Y3Pd13Sb2 in P4/mmm; r²SCAN; formation energy: -0.8 eV/atom
Ca3GaN3 in P63/m; r²SCAN; formation energy: -1.0 eV/atom
Au$_2$Hg$_2$Pb in I4/mmm, #139; r²SCAN; formation energy: 0.0 eV/atom
LuMg$_3$ in I-43m, #217; r²SCAN; formation energy: 0.0 eV/atom
YRh in Cmcm; GGA-PBE; formation energy: -0.8 eV/atom [expt.: YRh (Pm-3m): formation enthalpy = -152 kJ/mol (298 K, high temperature calorimetry)]
YbC$_6$ in P6$_3$/mmc, #194; r2SCAN+rVV10; formation energy: -0.1 eV/atom
orthorhombic Bi$_2$Se$_3$ in Pnma, #62; r²SCAN; formation energy: -0.4 eV/atom [expt.: Bi2Se3 (R-3m): formation enthalpy = -139.6 kJ/mol (powder, 298 K, EMF of concentration cells)]
PtSbS in P2$_1$3, #198; r2SCAN+rVV10; formation energy: -0.5 eV/atom
ScIr$_4$In$_4$ in R-3m, #166; LDA; formation energy: -0.4 eV/atom
high-pressure hexagonal Li$_2$CO$_3$; r²SCAN; formation energy: -2.0 eV/atom [expt.: Li2CO3 (C2/c): formation enthalpy = -1215.9 kJ/mol (298 K)]
hexagonal InGaO$_3$ in P6$_3$/mmc, #194; HSE; formation energy: -1.8 eV/atom
Sr$_3$H$_2$(BH$_4$)$_2$F$_2$ in C2/m, #12; r2SCANh; formation energy: -1.2 eV/atom
Y$_2$Mo$_4$Al$_3$B$_6$ in R-3m, #166; r2SCAN+rVV10; formation energy: -0.6 eV/atom
HgI$_2$ in C2/m, #12, non-spin-polarized; rev-vdW-DF2; formation energy: -0.2 eV/atom [expt.: HgI2 (β (yellow, monoclinic)): formation enthalpy = -102.9 kJ/mol (298.15 K)]
CsLiO in Cmce, #64; optB86b-vdW; formation energy: -1.6 eV/atom
Th4C3N in Pm-3m; r²SCAN; formation energy: -0.8 eV/atom